At the r2SCAN+U level, CaVO2 (I41/amd) shows a mean atomic volume of 11.8 A^3/atom.
According to r2SCAN+rVV10, Sr2MgTeO6 (C2/m) has a mean atomic volume of 12.3 A^3/atom.
According to r2SCAN meta-GGA, sodium tetrathiostannate (Na4SnS4) (P-421c) has a mean atomic volume of 23.7 A^3/atom.
At the HSE06 hybrid DFT level, AgBi5S8 (C2/m) shows a mean atomic volume of 25.7 A^3/atom.
At the r2SCAN meta-GGA level, Fe3Al2B2 (Cmmm) (NM calculation) shows a mean atomic volume of 9.5 A^3/atom.
According to r2SCAN meta-GGA, PdTl2 (I4/mcm) has a mean atomic volume of 22.5 A^3/atom. In experiments on it, the volume is 21.58 Å³/atom (diffraction).
At the r2SCAN meta-GGA level, Mn2FeCoP2 (Pmc21) shows a mean atomic volume of 11.7 A^3/atom.
At the HSE06+D3 level, minyulite (KAl2(PO4)2F·4H2O) shows a mean atomic volume of 9.4 A^3/atom. In the lab, it shows a volume of 9.66 Å³/atom (diffraction).
According to r2SCAN meta-GGA, Li5Ni3N3 (P-62m) has a mean atomic volume of 11.4 A^3/atom.
According to r2SCAN+rVV10, HfTe4 (P4/mcc) has a mean atomic volume of 31.3 A^3/atom.
At the r2SCAN meta-GGA level, Hf2Ti3Ge4 (P21/c) shows a mean atomic volume of 16.8 A^3/atom.
At the r2SCAN meta-GGA level, HfMnAl (Imma) shows a mean atomic volume of 16.6 A^3/atom.
At the r2SCAN meta-GGA level, MAX-phase V2GeC (NM calculation) shows a mean atomic volume of 11.7 A^3/atom.
At the r2SCAN meta-GGA level, NaCaAsO4 (Pnma) shows a mean atomic volume of 14.2 A^3/atom. In experiments on it, the volume is 14.32 Å³/atom (173 K, diffraction).
At the r2SCAN meta-GGA level, Ca2ZnGa3 (Cm) shows a mean atomic volume of 20.8 A^3/atom.
According to r2SCAN meta-GGA, Heusler Co2TiAl (Fm-3m) has a mean atomic volume of 12.3 A^3/atom.
At the r2SCAN meta-GGA level, Rb2Sr(CO3)2 (R-3m) shows a mean atomic volume of 15.8 A^3/atom.
According to r2SCAN+rVV10, T2-MgAl2C2 has a mean atomic volume of 11.3 A^3/atom. When MgAl2C2 (P-3m1) is measured, the volume is 11.49 Å³/atom (298 K, diffraction).
According to r2SCAN meta-GGA, FeCo5Ga4 (P4/mmm) has a mean atomic volume of 11.6 A^3/atom.
According to r2SCAN meta-GGA, delafossite AgScO2 (R-3m) has a mean atomic volume of 13.8 A^3/atom.
At the r2SCAN+rVV10 level, Cu2Al2Te3S (C2) shows a mean atomic volume of 24.5 A^3/atom.
According to r2SCAN+U, cesium magnesium iodide (CsMgI3) (P63/mmc) has a mean atomic volume of 42.0 A^3/atom.
According to r2SCAN meta-GGA, Nb3Mn3C (Fd-3m) (NM calculation) has a mean atomic volume of 13.1 A^3/atom.
At the r2SCAN meta-GGA level, MnNiAs (Pnma) shows a mean atomic volume of 13.9 A^3/atom.
At the r2SCAN+rVV10 level, Bi2O2(SO4) (C2/c) shows a mean atomic volume of 12.9 A^3/atom.
At the r2SCAN meta-GGA level, Ti3Co2Ga3 (P-62m) shows a mean atomic volume of 14.3 A^3/atom.
At the r2SCAN+U level, Cu2CoTeO6 (I212121) shows a mean atomic volume of 11.0 A^3/atom.
According to r2SCAN meta-GGA, Fe3Cu (Pm-3m) has a mean atomic volume of 11.9 A^3/atom.
At the r2SCAN meta-GGA level, ZrWTc2 (Fm-3m) shows a mean atomic volume of 16.1 A^3/atom.
According to HSE06 hybrid DFT, PrEr3S6 (P21/m) has a mean atomic volume of 23.2 A^3/atom.
At the r2SCAN+U level, rubidium tetrafluoroferrate(III) (RbFeF4) (Pmmn) shows a mean atomic volume of 15.3 A^3/atom. Experiment gives RbFeF4 (Pbcm) a volume of 15.10 Å³/atom (diffraction).
At the r2SCAN meta-GGA level, TiVH4 (R-3m) shows a mean atomic volume of 6.8 A^3/atom.